Computed values

Compound & Space group & System & Theory & Remark & Result & measured \\
\hline
LiGaGe$_{2}$N$_{4}$ & I$\bar{4}$2m & temperature: 300 & Boltzmann equation in PET-MAD, on a structure that the potential relaxed and DFT didn't & - & proportion of lattice thermal conductivity due to interband phonon tunnelling at 300 K (Boltzmann transport, machine-learned interatomic potential) 0.42 %; four-phonon scattering rate normalized to the total rate for heat-carrying phonons at 300 K (BTE with MLP force constants) 1.7 %; thermal-conductivity-weighted median phonon mean free path at 300 K from the BTE with a machine-learning interatomic potential 198.2 nm; phonon thermal conductivity along a at 300 K from the BTE with MLIP force constants 74.52 W/(m K); lattice thermal conductivity along the b axis at 300 K from the Boltzmann transport equation with a machine-learning potential 74.52 W/(m K); lattice contribution to the c-axis thermal conductivity at 300 K from Boltzmann transport theory with a machine learning potential (MLP) 69.48 W/(m K) & - \\
Ca2CuN2 & I4/mmm & double counting: fixed, bands: r2scan, kelvin: 600 & r²SCAN+DMFT at 600 K with a fixed double counting & with mostly assumed scattering & κ$_{e}$(600 K) from paramagnetic DMFT 12.7 W/(m K) & - \\
Li$_{4}$CdP$_{2}$ & Cc & - & G₀W₀@r²SCAN & - & G0W0 Fermi surface complexity factor for electrons 1.1; m$_{e}$* (G0W0, lightest direction) 0.30 mₑ; maximum eigenvalue of the G0W0 electron effective mass tensor 0.80 mₑ; assured n-type complexity factor calculated with G0W0 1.1; assured electron density-of-states effective mass (G0W0) 0.42 mₑ & - \\
BaMgHgSb$_{2}$ & Pnma & temperature: 600, bands: hse06, carriers: holes, doping: 19 & AMSET without the carriers' screening of phonons (r²SCAN's bands fitted to HSE06's, with spin-orbit coupling) & - & μ$_{h}$ (AMSET, 600 K) 11 cm² V⁻¹ s⁻¹; AMSET-calculated p-type mobility at 600 K along the axis with the second-highest mobility 8 cm² V⁻¹ s⁻¹; ratio of POP to total scattering rate for holes in the pristine crystal at T = 600 K 96 %; hole POP scattering rate at 600 K (undoped crystal) 200.8 per ps; AMSET-calculated mobility at 600 K for a hole concentration of 10¹⁹ cm⁻³ 11 cm² V⁻¹ s⁻¹; p-type conductivity at p = 10¹⁹ cm⁻³ and 600 K (AMSET) 18 S/cm & - \\
In$_{4}$Bi$_{3}$(0 1 0) surface & Cmcm & - & r²SCAN+rVV10 & - & γ$_{surf}$ 0.75 J m⁻² & - \\
cobalt dioxide (CoO$_{2}$) & C2/m & - & r²SCAN+U & - & volume 10.5 Å³/atom & CoO2 (Cm): volume 10.12 Å³/atom (diffraction) \\
Li$_{8}$TcO$_{6}$ & R$\bar{3}$ & - & r²SCANh & - & volume 8.3 Å³/atom & - \\
ZnSnO$_{2}$F$_{2}$ & Pmma & - & HSE06 & - & calculated VBM–CBM gap 3.63 eV & - \\
Cs2NiInO4 & Cmc21 & - & r²SCAN+U & - & site magnetic moment (max.) 1.89 Bohr magnetons; saturation magnetization 0.00 T; E(lowest non-FM order) − E(FM) -11 meV per magnetic atom & - \\
CsKHfMoN$_{4}$ & P2$_{1}$3 & temperature: 300 & Boltzmann equation in r²SCAN & - & r2SCAN BTE lattice thermal conductivity at 300 K, averaged over x, y and z 1.12 W/(m K); lowest directional κ$_{L}$ at 300 K (r2SCAN, phonon BTE) 1.12 W/(m K); lattice thermal conductivity anisotropy ratio κ$_{max}$/κ$_{min}$ at 300 K (BTE, r2SCAN) 1.00; mean fractional phonon linewidth at T = 300 K from r²SCAN Boltzmann transport calculations 3.91 %; fraction of the phonon thermal conductivity carried by interband tunneling at 300 K (r2SCAN BTE) 38.08 % & - \\
GaAl3N4 & R3m & temperature: 300, grain: 20 & Boltzmann equation in PET-MAD, on a structure that the potential relaxed and DFT didn't & - & orientationally averaged lattice thermal conductivity κ$_{lat}$ with grain-boundary scattering (d = 20 nm, T = 300 K, ML potential, BTE) 21.22 W/(m K) & - \\
TaV2Te6 & C2/m & - & r²SCAN+rVV10 & - & site magnetic moment (max.) 1.86 Bohr magnetons; saturation magnetization 0.17 T; abs(P(E$_{F}$)) 50 % & - \\
Mn2FeB4 & Immm & (121) surface & r²SCAN & - & γ$_{surf}$ 2.01 J m⁻² & - \\
Sc$_{2}$NiAs$_{2}$ & P6$_{3}$/mmc & - & r²SCAN & - & formation energy -1.26 eV/atom & - \\
Mn$_{3}$Al$_{5}$N$_{8}$ & P3m1 & - & r²SCAN & - & bulk modulus B$_{0}$ 188 GPa & - \\
Ra$_{3}$PbO & P6$_{3}$/mmc & temperature: 300, doping: 18 & scattering in proportion to the density of states in r²SCAN with spin-orbit coupling & - & thermopower at 300 K for electron doping of 10¹⁸ cm⁻³ (scattering rate ∝ DOS) 96 uV/K; thermoelectric power at a hole density of 10¹⁸ cm⁻³ and 300 K for a relaxation time inversely proportional to the density of states 144 uV/K & - \\